Computed values

Q: What does r2SCAN give for In2PCl [R-3m, no. 166]?
A: The density of states within about 0.2 eV of the Fermi level is 0.351 states/eV per atom.

Q: What does LDA give for Ru2B3 [P63/mmc, no. 194] (under biaxial strain of -1% in the (10-10) plane)?
A: The density of states within about 0.2 eV of the Fermi level is 0.191 states/eV per atom, the energy relative to the unstrained cell is 4.211 meV/atom and the mean in-plane stress, positive in tension is -7.358 GPa.

Q: What does PBEsol give for NbGe [Fm-3m, no. 225]?
A: The density of states within about 0.2 eV of the Fermi level is 0.731 states/eV per atom, the mean Fermi velocity is 4.876 10⁵ m/s, the shear modulus (Hill average) is 57.36 GPa, the Young's modulus (Hill average) is 153.3 GPa, the elastic constant C11 is 375.4 GPa and the elastic constant C12 is 46.39 GPa.

Task: estimate the revPBE result for B2 HfRu [Pm-3m, no. 221].
Answer: density of states within about 0.2 eV of the Fermi level 0.224 states/eV per atom and mean Fermi velocity 5.991 10⁵ m/s

Task: estimate the revPBE result for Pd3Au [Pm-3m, no. 221] (lattice fixed to that of Cu3Au) (remark: doubtful).
Answer: density of states within about 0.2 eV of the Fermi level 1.062 states/eV per atom

Task: estimate the r2SCAN result for Heusler FeCo2In [Fm-3m, no. 225] (remark: doubtful).
Answer: density of states within about 0.2 eV of the Fermi level 0.527 states/eV per atom and spin polarisation near the Fermi level -36.45 %

Q: What does LDA give for HfTaC2 [P4/mmm, no. 123]?
A: The density of states within about 0.2 eV of the Fermi level is 0.267 states/eV per atom and the mean Fermi velocity is 7.983 10⁵ m/s.

Q: What does PBEsol give for L12 Ag3Au [Pm-3m, no. 221]?
A: The density of states within about 0.2 eV of the Fermi level is 0.308 states/eV per atom and the mean Fermi velocity is 10.71 10⁵ m/s.

Task: estimate the vdW-DF-C09 result for marcasite-type CrSb2 (lattice fixed to that of NiSb2).
Answer: density of states within about 0.2 eV of the Fermi level 0.606 states/eV per atom, spin polarisation near the Fermi level 20.36 % and largest spin moment on one atom 2.520 μB
When unstrained CrSb2 (marcasite, Pnnm) is measured, the ordered moment is 1.94 μB (for Cr, neutron diffraction).

Q: What does PBE give for PtNi2Si6 [P-3m1, no. 164]?
A: The density of states within about 0.2 eV of the Fermi level is 0.300 states/eV per atom.

Q: What does PBEsol give for K2ZrMoS6 [P4/mmm, no. 123] (pressurized to 6 GPa)?
A: The density of states within about 0.2 eV of the Fermi level is 0.466 states/eV per atom.

Q: What does PBEsol give for a 2D sheet of PdNb2Te6 (isotropic in-plane strain of -0.75%)?
A: The density of states within about 0.2 eV of the Fermi level is 0.333 states/eV per atom, the energy relative to the unstrained cell is 1.233 meV/atom and the mean in-plane stress, positive in tension is -0.539 N/m.

Task: estimate the PBE result for AuInSe2 [I4/mcm, no. 140] (remark: doubtful).
Answer: density of states within about 0.2 eV of the Fermi level 0.189 states/eV per atom

Q: What does r²SCAN+rVV10 give for Mg2ScPO2 [I4/mmm, no. 139] (pressurized to 16 GPa)?
A: The density of states within about 0.2 eV of the Fermi level is 0.015 states/eV per atom.

Task: estimate the PW91 result for MnFeNi6 [P4/mmm].
Answer: density of states within about 0.2 eV of the Fermi level 0.718 states/eV per atom, spin polarisation near the Fermi level -39.88 % and largest spin moment on one atom 3.318 μB

Q: What does PBE give for Cu4Zn [P-6m2, no. 187] (shear strain of +1.8% between the [0001] and [11-20] directions)?
A: The density of states within about 0.2 eV of the Fermi level is 0.302 states/eV per atom, the energy relative to the unstrained cell is 0.237 meV/atom and the shear stress is 0.447 GPa.

Task: estimate the SCAN result for Hg2BiBr [P3m1, no. 156].
Answer: density of states within about 0.2 eV of the Fermi level 0.392 states/eV per atom and mean Fermi velocity 6.170 10⁵ m/s

Task: estimate the RPBE result for PdGe [P63/mmc, no. 194] (remark: doubtful: it relaxed to a cell whose proportions differ from the given one's by over 8%).
Answer: density of states within about 0.2 eV of the Fermi level 0.419 states/eV per atom and mean Fermi velocity 8.414 10⁵ m/s

Q: What does PBE give for Sn6Ge3Si [R3m, no. 160] (under biaxial strain of +0.8% in the (0001) plane)?
A: The density of states within about 0.2 eV of the Fermi level is 0.149 states/eV per atom, the energy relative to the unstrained cell is 0.969 meV/atom and the mean in-plane stress, positive in tension is 0.704 GPa.

Task: estimate the vdW-DF-cx result for PdNiGeSi [P21/m] (+1.5% biaxial strain in the (001) plane).
Answer: density of states within about 0.2 eV of the Fermi level 0.349 states/eV per atom

Q: What does PBEsol give for β-CoAl?
A: The density of states within about 0.2 eV of the Fermi level is 0.407 states/eV per atom, the mean Fermi velocity is 2.910 10⁵ m/s, the shear modulus (Hill average) is 117.7 GPa, the Young's modulus (Hill average) is 294.1 GPa, the elastic constant C11 is 301.4 GPa and the elastic constant C12 is 142.1 GPa.
Measurements on CoAl (Pm-3m) find a Young's modulus of 294 GPa (B2).

Q: What does PBEsol give for ZrTi3Si2Ge2 [Pm, no. 6]?
A: The density of states within about 0.2 eV of the Fermi level is 0.370 states/eV per atom.

Q: What does PBE give for NbW2Mo3 [Cmm2]?
A: The density of states within about 0.2 eV of the Fermi level is 0.496 states/eV per atom.

Task: estimate the LDA (VWN) result for rock-salt HfC (pressurized to 3 GPa).
Answer: density of states within about 0.2 eV of the Fermi level 0.146 states/eV per atom

Q: What does LDA give for NbWO4 [I-4m2, no. 119] (+0.75% [100] uniaxial strain)?
A: The density of states within about 0.2 eV of the Fermi level is 0.228 states/eV per atom, the energy relative to the unstrained cell is 1.395 meV/atom and the uniaxial stress, positive in tension is 5.649 GPa.

Q: What does LDA give for Pt4GeSi3 [Pm, no. 6]?
A: The density of states within about 0.2 eV of the Fermi level is 0.234 states/eV per atom.

Task: estimate the LDA result for Cu3Au-type Pt3Sn (pressurized to 6 GPa).
Answer: density of states within about 0.2 eV of the Fermi level 0.283 states/eV per atom and mean Fermi velocity 3.280 10⁵ m/s

Task: estimate the LDA result for ZrN [P63/mmc, no. 194].
Answer: density of states within about 0.2 eV of the Fermi level 0.339 states/eV per atom and mean Fermi velocity 5.739 10⁵ m/s

Q: What does r2SCAN give for Pt4GeSi [P-6m2, no. 187]?
A: The density of states within about 0.2 eV of the Fermi level is 0.422 states/eV per atom.

Q: What does TPSS give for TaSi2C3 [P3m1, no. 156]?
A: The density of states within about 0.2 eV of the Fermi level is 0.392 states/eV per atom.

Task: estimate the r2SCAN result for Au (pressurized to 6 GPa).
Answer: density of states within about 0.2 eV of the Fermi level 0.263 states/eV per atom and mean Fermi velocity 14.31 10⁵ m/s

Task: estimate the PBE result for B2 NiMn [Pm-3m, no. 221] (under biaxial strain of -1% in the (001) plane).
Answer: density of states within about 0.2 eV of the Fermi level 0.727 states/eV per atom, mean Fermi velocity 3.664 10⁵ m/s, spin polarisation near the Fermi level -57.58 %, largest spin moment on one atom 3.540 μB and mean in-plane stress, positive in tension -0.360 GPa